Calculated properties

## ZrPtSn in F-43m
PET-OMAD-S (machine-learned potential) results
shear modulus (VRH average): 60.97 GPa
Hill-averaged Young's modulus: 158.6 GPa
elastic constant C11: 202.8 GPa
elastic constant C12: 97.19 GPa
elastic constant C44: 67.14 GPa
Voigt-Reuss-Hill Poisson ratio ν_VRH: 0.300

## ordered Si0.5Ge0.125Sn0.375 in R3m
PET-OMAD-S (machine-learned potential) results
shear modulus (VRH average): 21.10 GPa
Hill-averaged Young's modulus: 56.67 GPa
elastic constant C11: 91.72 GPa
elastic constant C12: 41.03 GPa
elastic constant C13: 40.81 GPa
elastic constant C33: 113.6 GPa

## CuGe4SSe4 in R3m
PET-OMat-S (machine-learned potential) results
shear modulus (VRH average): 7.14 GPa
Hill-averaged Young's modulus: 19.68 GPa
elastic constant C11: 80.87 GPa
elastic constant C12: 37.99 GPa
elastic constant C13: 15.75 GPa
elastic constant C33: 18.46 GPa

## ordered Ba0.5Ca0.5HOAt in Cm
PET-MAD-S 1.6 (machine-learned potential) results
shear modulus (VRH average): 7.66 GPa
Hill-averaged Young's modulus: 20.40 GPa
highest Gamma-point phonon wavenumber of the calculated cell: 3721 cm^-1
alloy formation enthalpy from the C2/m parent compounds CaHOAt and BaHOAt: 12.94 meV atom⁻¹
Voigt-Reuss-Hill Poisson ratio ν_VRH: 0.332
aggregate compressional wave velocity V_P: 2.464 km s⁻¹

## ordered MoGe0.5Si1.5 in C2
MACE-MPA-0 (machine-learned potential) results
shear modulus (VRH average): 137.7 GPa
Hill-averaged Young's modulus: 342.0 GPa
Voigt-Reuss-Hill Poisson ratio ν_VRH: 0.242
aggregate compressional wave velocity V_P: 7.643 km s⁻¹
transverse sound velocity v_t of the polycrystalline aggregate: 4.459 km s⁻¹
θ_D from elastic constants: 611.8 K

## Mg4SnS4Te in R3m
PET-OMat-S (machine-learned potential) results
shear modulus (VRH average): 35.83 GPa
Hill-averaged Young's modulus: 89.25 GPa
elastic constant C11: 100.8 GPa
elastic constant C12: 32.03 GPa
elastic constant C13: 37.69 GPa
elastic constant C33: 110.7 GPa

## CaAlInO4 in P21/m
MACE-MPA-0 (machine-learned potential) results
shear modulus (VRH average): 32.76 GPa
Hill-averaged Young's modulus: 83.81 GPa
highest Gamma-point phonon wavenumber of the calculated cell: 636.4 cm^-1
alloy formation enthalpy from the P21/m parent compounds CaAl2O4 and CaIn2O4: 30.58 meV atom⁻¹
Voigt-Reuss-Hill Poisson ratio ν_VRH: 0.279
aggregate compressional wave velocity V_P: 4.850 km s⁻¹

## ordered HgAs0.25P1.75 in P1
PET-OMat-S (machine-learned potential) results
shear modulus (VRH average): 25.06 GPa
Hill-averaged Young's modulus: 64.54 GPa
highest Gamma-point phonon wavenumber of the calculated cell: 438.2 cm^-1
alloy formation enthalpy from the Pna21 parent compounds HgP2 and HgAs2: 7.888 meV atom⁻¹
Voigt-Reuss-Hill Poisson ratio ν_VRH: 0.287
aggregate compressional wave velocity V_P: 3.682 km s⁻¹

## ordered Cs0.75Rb0.25CaAs0.5Sb0.5 in I4mm
SevenNet-0+D3(BJ) (machine-learned potential) results
shear modulus (VRH average): 6.10 GPa
Hill-averaged Young's modulus: 16.43 GPa
highest Gamma-point phonon wavenumber of the calculated cell: 209.5 cm^-1
alloy formation enthalpy from the P4mm parent compounds Cs2Ca2AsSb and Rb2Ca2AsSb: 1.238 meV atom⁻¹
Voigt-Reuss-Hill Poisson ratio ν_VRH: 0.347
aggregate compressional wave velocity V_P: 2.639 km s⁻¹

## Mg2AlBiO6 in R3
DFT (PBEsol) results
shear modulus (VRH average): 83.43 GPa
Hill-averaged Young's modulus: 210.7 GPa
elastic constant C11: 293.6 GPa
elastic constant C12: 114.8 GPa
elastic constant C13: 74.91 GPa

## ReFePt in P3m1
PET-OMat-S (machine-learned potential) results
remark: not the ground state
shear modulus (VRH average): 95.15 GPa
Hill-averaged Young's modulus: 231.7 GPa
elastic constant C11: 250.6 GPa
elastic constant C12: 72.89 GPa
elastic constant C13: 61.66 GPa
elastic constant C33: 344.8 GPa

## Hf2InN in P63/mmc
PET-MAD-S 1.6 (machine-learned potential) results
shear modulus (VRH average): 87.36 GPa
Hill-averaged Young's modulus: 212.9 GPa
elastic constant C11: 240.7 GPa
elastic constant C12: 53.77 GPa
elastic constant C13: 74.68 GPa
elastic constant C33: 250.5 GPa

## MoRuSi in I4mm
PET-OMat-S (machine-learned potential) results
shear modulus (VRH average): 108.5 GPa
Hill-averaged Young's modulus: 283.2 GPa
elastic constant C11: 395.7 GPa
elastic constant C12: 172.7 GPa
elastic constant C13: 170.6 GPa
elastic constant C33: 362.8 GPa

## CaHfV2O8 in I-4m2
PET-MAD-S 1.6 (machine-learned potential) results
shear modulus (VRH average): 61.02 GPa
Hill-averaged Young's modulus: 161.2 GPa
elastic constant C11: 274.2 GPa
elastic constant C12: 53.70 GPa
elastic constant C13: 88.78 GPa
elastic constant C33: 355.5 GPa

## Ba2AgAuO4 in C2/m
MACE-MPA-0 (machine-learned potential) results
shear modulus (VRH average): 25.01 GPa
Hill-averaged Young's modulus: 66.81 GPa
Voigt-Reuss-Hill Poisson ratio ν_VRH: 0.335
aggregate compressional wave velocity V_P: 3.759 km s⁻¹
transverse sound velocity v_t of the polycrystalline aggregate: 1.871 km s⁻¹
θ_D from elastic constants: 235.5 K

## VInF3 in Pm-3m
PBE0 results
shear modulus (VRH average): 28.88 GPa
Hill-averaged Young's modulus: 76.64 GPa
highest spin magnetic moment among all atomic sites: 2.450 μB
Voigt-Reuss-Hill Poisson ratio ν_VRH: 0.327

## Ta4CoSi in I422
PET-OMat-S (machine-learned potential) results
shear modulus (VRH average): 87.98 GPa
Hill-averaged Young's modulus: 231.3 GPa
elastic constant C11: 321.7 GPa
elastic constant C12: 147.9 GPa
elastic constant C13: 156.9 GPa
elastic constant C33: 306.8 GPa

## Li5InO4 in P2/m
SevenNet-l3i5 (machine-learned potential) results
shear modulus (VRH average): 53.16 GPa
Hill-averaged Young's modulus: 134.0 GPa
Voigt-Reuss-Hill Poisson ratio ν_VRH: 0.261
aggregate compressional wave velocity V_P: 6.647 km s⁻¹
transverse sound velocity v_t of the polycrystalline aggregate: 3.782 km s⁻¹
θ_D from elastic constants: 590.1 K

## BeCdHgS3 in P3m1
PET-OMat-S (machine-learned potential) results
shear modulus (VRH average): 17.97 GPa
Hill-averaged Young's modulus: 48.86 GPa
elastic constant C11: 71.34 GPa
elastic constant C12: 46.35 GPa
elastic constant C13: 43.06 GPa
elastic constant C33: 128.9 GPa

## ordered Sc0.25Ga0.5Al0.25N in R-3m
PET-MAD-S 1.6 (machine-learned potential) results
shear modulus (VRH average): 137.8 GPa
Hill-averaged Young's modulus: 348.9 GPa
elastic constant C11: 494.5 GPa
elastic constant C12: 156.8 GPa
elastic constant C13: 97.31 GPa
elastic constant C33: 545.2 GPa

## YAg in Pm-3m
PET-OMAD-S (machine-learned potential) results
shear modulus (VRH average): 27.64 GPa
Hill-averaged Young's modulus: 72.99 GPa
elastic constant C11: 92.87 GPa
elastic constant C12: 55.18 GPa
elastic constant C44: 35.73 GPa
Voigt-Reuss-Hill Poisson ratio ν_VRH: 0.320
experiment: C11 = 102.4 GPa (300 K, experiment quoted from Morris et al. 2004), C12 = 54 GPa (300 K, experiment quoted from Morris et al. 2004), C44 = 37.2 GPa (300 K, experiment quoted from Morris et al. 2004)

## HgZn4Te4S in I-4
PET-OMAD-S (machine-learned potential) results
shear modulus (VRH average): 21.24 GPa
Hill-averaged Young's modulus: 55.86 GPa
elastic constant C11: 73.31 GPa
elastic constant C12: 35.60 GPa
elastic constant C13: 41.78 GPa
elastic constant C33: 68.37 GPa

## La2ScZrP4 in P2/m
PET-OMAD-S (machine-learned potential) results
shear modulus (VRH average): 47.83 GPa
Hill-averaged Young's modulus: 122.1 GPa
Voigt-Reuss-Hill Poisson ratio ν_VRH: 0.276
aggregate compressional wave velocity V_P: 5.511 km s⁻¹
transverse sound velocity v_t of the polycrystalline aggregate: 3.063 km s⁻¹
θ_D from elastic constants: 363.0 K

## Sc4Al3N7 in R-3m
PET-OMat-S (machine-learned potential) results
shear modulus (VRH average): 152.7 GPa
Hill-averaged Young's modulus: 371.0 GPa
elastic constant C11: 438.5 GPa
elastic constant C12: 132.0 GPa
elastic constant C13: 78.33 GPa
elastic constant C33: 497.1 GPa

## NaYSSe in R3m
MACE-MPA-0 (machine-learned potential) results
shear modulus (VRH average): 24.16 GPa
Hill-averaged Young's modulus: 59.72 GPa
elastic constant C11: 89.01 GPa
elastic constant C12: 23.15 GPa
elastic constant C13: 17.28 GPa
elastic constant C33: 55.98 GPa

## SrPb4SeS4 in Imm2
DFT (PBEsol) results
shear modulus (VRH average): 30.47 GPa
Hill-averaged Young's modulus: 77.66 GPa
highest Gamma-point phonon wavenumber of the calculated cell: 231.6 cm^-1
alloy formation enthalpy from the Immm parent compounds SrPb4Se5 and SrPb4S5: -0.672 meV atom⁻¹
Voigt-Reuss-Hill Poisson ratio ν_VRH: 0.274
aggregate compressional wave velocity V_P: 3.729 km s⁻¹

## Ag3In2I5 in C2/m
PET-MAD-S 1.6 (machine-learned potential) results
shear modulus (VRH average): 6.06 GPa
Hill-averaged Young's modulus: 16.59 GPa
Voigt-Reuss-Hill Poisson ratio ν_VRH: 0.369
aggregate compressional wave velocity V_P: 2.224 km s⁻¹
transverse sound velocity v_t of the polycrystalline aggregate: 1.012 km s⁻¹
θ_D from elastic constants: 105.5 K

## InGa2NAs2 in Cm
PET-OMat-S (machine-learned potential) results
shear modulus (VRH average): 37.85 GPa
Hill-averaged Young's modulus: 96.44 GPa
Voigt-Reuss-Hill Poisson ratio ν_VRH: 0.274
H_V (empirical estimate): 5.715 GPa
aggregate compressional wave velocity V_P: 4.656 km s⁻¹
transverse sound velocity v_t of the polycrystalline aggregate: 2.597 km s⁻¹

## Y2ZrO3 in I4/mmm
HSE06 hybrid DFT results
shear modulus (VRH average): 46.21 GPa
Hill-averaged Young's modulus: 126.7 GPa
elastic constant C11: 257.2 GPa
elastic constant C12: 190.4 GPa
elastic constant C13: 61.02 GPa
elastic constant C33: 336.2 GPa

## HfRuIrAl in F-43m
DFT-LDA results
shear modulus (VRH average): 124.8 GPa
Hill-averaged Young's modulus: 320.0 GPa
elastic constant C11: 415.2 GPa
elastic constant C12: 160.1 GPa
elastic constant C44: 123.0 GPa
Voigt-Reuss-Hill Poisson ratio ν_VRH: 0.282

## CdHgZnSe3 in Cc
MACE-MPA-0 (machine-learned potential) results
shear modulus (VRH average): 15.64 GPa
Hill-averaged Young's modulus: 41.93 GPa
highest Gamma-point phonon wavenumber of the calculated cell: 191.5 cm^-1
alloy formation enthalpy from the Imm2 parent compounds Cd2ZnSe3 and Hg2ZnSe3: 0.079 meV atom⁻¹
Voigt-Reuss-Hill Poisson ratio ν_VRH: 0.341
aggregate compressional wave velocity V_P: 3.268 km s⁻¹

## Cu2HgSnSe2STe in Cm
PET-MAD-S 1.6 (machine-learned potential) results
shear modulus (VRH average): 19.74 GPa
Hill-averaged Young's modulus: 53.06 GPa
highest Gamma-point phonon wavenumber of the calculated cell: 296.0 cm^-1
alloy formation enthalpy from the Cm parent compounds Cu2HgSnSe3Te and Cu2HgSnS3Te: -2.891 meV atom⁻¹
Voigt-Reuss-Hill Poisson ratio ν_VRH: 0.344
aggregate compressional wave velocity V_P: 3.623 km s⁻¹